tetragonal La₂SiO₂ (I4/mmm, No. 139) was studied in HISS+SOC, where its volume equals 22.3 Å³/atom.
tetragonal ordered TaW₀.₂Mo₀.₈ (P4/mmm, No. 123) was studied in HISS, where its volume equals 16.5 Å³/atom.
Sc2AsSb (Imma) was studied in DFT (r2SCAN), where its volume equals 23.0 Å³/atom.
Within SCAN+rVV10, orthorhombic Na₂SnBr₄ (Cmmm, No. 65) is found to have a volume of 29.6 Å³/atom.
Within SevenNet-0 (machine-learned potential), orthorhombic ordered Hf₀.₇₅Ti₀.₂₅O₂ (Cmmm, No. 65) is found to have a volume of 10.5 Å³/atom.
orthorhombic W₃B₄ (Immm, No. 71) was studied in MACE-MPA-0 (machine-learned potential), where its volume equals 9.7 Å³/atom.
rhombohedral SrCaNI (R3m, No. 160) was studied in DFT (r2SCAN), where its volume equals 24.9 Å³/atom.
CaIr2Sn7 (I4/mmm) was studied in hybrid DFT (HSE06), where its volume equals 23.2 Å³/atom.
rhombohedral SrTiH₄ (R3̄m, No. 166) (at 2 GPa) was studied in hybrid DFT (HSE06), where its volume equals 10.3 Å³/atom.
triclinic C₇H₉NO₂S (P1, No. 1) (+1.5% biaxial strain in the (100) plane) was studied in SevenNet-0+D3(BJ) (machine-learned potential), where its volume equals 9.3 Å³/atom. In experiments on unstrained C7H9NO2S (P1), the volume is 10.14 Å³/atom (295 K, diffraction).
La3In4Ge2 (C2/m) was studied in hybrid DFT (HSE06), where its volume equals 27.6 Å³/atom.
Ga3Se2S (P3m1) was studied in rev-vdW-DF2, where its volume equals 23.8 Å³/atom.
Within TPSS, trigonal TaNb₂CN₂ (P3̄m1, No. 164) is found to have a volume of 11.0 Å³/atom.
Within DFT (r2SCAN), orthorhombic Ba₃Ti₂O₇ (Imm2, No. 44) (-3% biaxial strain in the (010) plane) is found to have a volume of 13.8 Å³/atom.
orthorhombic TiSe (titanium monoselenide) (Pnma, No. 62) was studied in DFT (PBEsol), where its volume equals 16.9 Å³/atom. Experimentally, TiSe (Pnma) has a volume of 17.56 Å³/atom (diffraction).
PbSnZnSe3 (I4mm) (at 3 GPa) was studied in PET-MAD-S 1.6 (machine-learned potential), where its volume equals 24.6 Å³/atom.
Within DFT (r2SCAN), cubic Ta₃TiRh₄Cu₁₆ (P4̄3m, No. 215) is found to have a volume of 12.6 Å³/atom.
C2N2O6Se2 (C2/c) was studied in HSE06+D3, where its volume equals 14.5 Å³/atom.
Within DFT (r2SCAN), NiZrGeAs (P4/nmm) (at 2 GPa) is found to have a volume of 15.9 Å³/atom.
Within rev-vdW-DF2, PbSiO3 (Pmmn) is found to have a volume of 14.1 Å³/atom. Experimentally, PbSiO3 (P2/c) has a volume of 14.79 Å³/atom (diffraction).
Zr6GeBi2 (P-62m) (P-62m order with 42% unlike pairs) was studied in MACE-MPA-0 (machine-learned potential), where its volume equals 22.6 Å³/atom.
pyrite-type platinum dioxide (-2.4% biaxial strain in the (111) plane) was studied in DFT (PBEsol), where its volume equals 9.6 Å³/atom.
Within DFT (LDA), tetragonal HfPd₂In (P4/mmm, No. 123) (+1.6% biaxial strain in the (001) plane) is found to have a volume of 17.5 Å³/atom.
monoclinic Mg₃Sn₃Se₂Te₄ (C2/m, No. 12) (+1% uniaxial strain along [001]) was studied in DFT (r2SCAN), where its volume equals 28.2 Å³/atom.